Calculated properties

- cadmium gallium sulfide (CdGa2S4) (#227): LDA (remark: doubtful: the result may have an error that comes from the set-up or the analysis) CBM effective mass 0.27 m_0; vs experimental value: CdGa2S4 (I-4): electron mass = 0.19 m_e (single crystal, in the basal plane, 10 K, analysis of measured exciton spectra)
- Cs2LiGaH4F2 (#12): PBE+D4 CBM effective mass 0.60 m_0
- scheelite LaNbO4: PBE CBM effective mass 3.54 m_0
- Mg4SSeTe2 (#8): PBEsol CBM effective mass 0.21 m_0
- KTlAl2F8 (Cmmm), -1% biaxial strain in the (001) plane: PBEsol CBM effective mass 0.73 m_0
- Au2O3 (Fdd2): AM05 CBM effective mass 0.94 m_0
- yttrium tantalum niobium oxide (Y6TaNbO14) (#12), -0.75% biaxial strain in the (010) plane: PBE (remark: doubtful) CBM effective mass 2.52 m_0
- scandium aluminum oxide (Sc3AlO6) (#146): r2SCAN (remark: doubtful) CBM effective mass 2.40 m_0